crystal & space group & case & method & remark & result & experiment \\
\hline
Co2Ni8Ge & C2/m & - & r2SCAN meta-GGA & - & volumetric mass density 9.25 g/cm³; signed distance to the hull of all other phases (positive above) 38 meV/atom; cohesive energy per atom 4.65 eV per atom; electronic DOS g(E_F) 0.93 per eV per atom & - \\
Li2ZnF4 & Fd-3m & - & r2SCAN meta-GGA & - & E_f -2.9 eV per atom & - \\
Co2Ni2Ge & R-3m & - & r2SCAN meta-GGA & - & magnetic moment 0.0 μ_B/atom & - \\
calcium metavanadate (CaV2O6) & C2/m & interstitial lithium (Li_i) & r2SCAN meta-GGA & - & ΔV_rel(Li_i) -22.2 Å³; change in total magnetic moment of the cell on adding one Li atom 1 μB & - \\
Sr2HfZrO6 & P21/c & - & r2SCAN meta-GGA & - & magnetic moment 0.0 μ_B/atom & - \\
Hg2In4Sn2SeS11 & C2/m & interstitial silver (Ag_i) & r²SCAN+rVV10 & - & ΔV_rel(Ag_i) 9.3 Å³; change in total magnetic moment of the cell on adding one Ag atom 0.00 μB & - \\
GeSiB6 & Imma & - & DD-RSH-CAM with spin-orbit coupling & - & computed DD-RSH-CAM minimum direct gap minus fundamental gap 0.13 eV & - \\
Ag8ReP7N16 & P-4 & - & r²SCANh & - & average volume per atom 11 Å³ per atom & - \\
W4Te11SeO48 & P-1 & - & r²SCANh & - & computed fundamental gap including spin–orbit effects 3.12 eV; volumetric mass density 6.73 g/cm³; signed distance to the hull of all other phases (positive above) 42 meV/atom & - \\
2H β-gallium selenide & - & - & G0W0 with spin-orbit coupling & - & computed E_g 2.2 eV & band gap 1.94 eV (photoconductivity onset) \\
TiCr2 & I4/mmm & - & r2SCAN meta-GGA & - & E_f 0.1 eV per atom & - \\
GeS2 & P42/nmc & - & rev-vdW-DF2 & - & magnetic moment 0.0 μ_B/atom & - \\
K4CaUSi4O14 (100) surface & P-4n2 & - & the study of adsorption in HSE06+D4 (starting from r²SCAN's structures) & - & adsorption energy E_ads of OH calculated using HSE06 with the D4 dispersion correction 0.44 eV & - \\
Cs2(N3)I (001) surface & P4/mbm & - & r²SCAN+rVV10 & - & specific surface energy 0.3 J m⁻² & - \\
actinium sulfide (Ac2S3) & Pnma & - & r2SCAN meta-GGA & - & average volume per atom 28 Å³ per atom & - \\
Ca4MnSi3 (112) surface & I4/mcm & - & r2SCAN meta-GGA & - & specific surface energy 0.8 J m⁻² & - \\
Pd4B & Pm & - & r2SCAN meta-GGA & - & magnetic moment 0.0 μ_B/atom & - \\
Cs2Th2Se5 & Cmc21 & - & HSE06 hybrid DFT & - & computed minimum direct band gap 2.90 eV; computed fundamental gap including spin–orbit effects 2.84 eV & - \\
Li2HgGeO4 & Pmn21 & - & DD-RSH-CAM with spin-orbit coupling & - & computed DD-RSH-CAM minimum direct gap minus fundamental gap 0.52 eV & - \\
CsIr6Zn4As2 & P4/mmm & - & r2SCAN meta-GGA & - & average volume per atom 18 Å³ per atom & - \\
BiRu2O6 & P-31m & - & HSE06 hybrid DFT & - & computed minimum direct band gap 0.70 eV & - \\
Pb26CrSe27 & I4/mmm & - & r2SCAN meta-GGA & the magnetic order is undecided & maximum local moment m_max 3.65 μB; saturation magnetisation μ_0M_s 0.03 T; energy of the lowest non-ferromagnetic order relative to the ferromagnetic state 0.0 meV per magnetic atom & - \\
GeSi & R-3m & neutral vacancy on the germanium sublattice (V_Ge), Ge-rich chemical potentials & r2SCAN meta-GGA & - & E_f 3.1 eV & - \\
Sr9Sn3O2 (01-11) surface & P-3m1 & - & r2SCAN meta-GGA & perhaps lowered by a distortion & specific surface energy 0.7 J m⁻² & - \\
Zn2As2O7 & Fdd2 & - & G0W0 with spin-orbit coupling & - & computed E_g 5.3 eV & - \\
Rb3Li3Zn3TeS5 & Imm2 & - & r²SCAN+rVV10 & - & bulk modulus 33 GPa & - \\
Sr3Ir8PbGe6Si2 & P4mm & - & r2SCAN meta-GGA & - & E_f -0.6 eV per atom & - \\
NaBaZrSbO6 & R3 & - & HSE06 hybrid DFT & - & computed E_g 5.1 eV & - \\
K2Zr3N4Te & P4/nmm & - & r2SCAN meta-GGA & - & volumetric mass density 4.46 g/cm³; signed distance to the hull of all other phases (positive above) 179 meV/atom; cohesive energy per atom 5.47 eV per atom & - \\
Sc2ZrN3 & P63/mmc & - & r2SCAN meta-GGA & - & maximum local moment m_max 0.22 μB; saturation magnetisation μ_0M_s 0.00 T; magnitude of the spin polarisation P at the Fermi energy 0.00 %; energy of the lowest non-ferromagnetic order relative to the ferromagnetic state -9 meV per magnetic atom & - \\
BeAlGeN3 & P21 & N vacancy & the study of a defect in HSE06 (with r²SCAN's lattice and size correction) & - & E_C − E_D (HSE06) 1.81 eV; E_A − E_VBM of the defect (HSE06) 3.95 eV; min(E_T − E_V, E_C − E_T) for the deepest defect level in HSE06 1.81 eV & - \\
LiGdHg7Cd7Te8Se8 & P1 & - & r²SCAN+rVV10 & - & E_f -0.5 eV per atom & - \\